Computed values

Ni3Fe [R-3m] | LDA | mean density of states in a window of roughly ±0.2 eV centred on E_F 1.329 states/eV per atom | ⟨v_F⟩ 2.492 10⁵ m/s | spin polarisation of the electronic states near the Fermi level -62.88 % | maximum spin magnetic moment on a single atom 2.408 μB; vs lab value: Ni3Fe (Pm-3m): ordered moment = 2.75 μB (for Fe, neutron diffraction)
perovskite strontium ferrate(IV), no spin | r²SCAN (remark: doubtful) | mean density of states in a window of roughly ±0.4 eV centred on E_F 1.149 states/eV per atom
trigonal Al2SrSi2 [P-3m1] | LAK | V/N 22.8 Å³ per atom
cubic barium titanium oxide, +2% uniaxial strain along [001] | LDA (remark: doubtful) | reciprocal of the direction-averaged inverse hole effective mass 1.202 mₑ
orthorhombic CdNa2Se2 [Ibam] | PBE0@PBE | calculated minimum direct energy gap 2.796 eV
wurtzite gallium(III) nitride | PBEsol | reciprocal of the direction-averaged inverse hole effective mass 0.372 mₑ; vs lab value: hole mass = 0.8 m_e (hexagonal, 300 K)
orthorhombic Ni7Co2Fe3 [Pmmm], -2% biaxial strain in the (001) plane | PBE | V/N 10.9 Å³ per atom
zinc-blende aluminium phosphide [F-43m] | PBE0 | calculated minimum direct energy gap 4.927 eV; vs lab value: smallest direct gap = 3.6 eV (cubic, 4.2 K, at Γ point)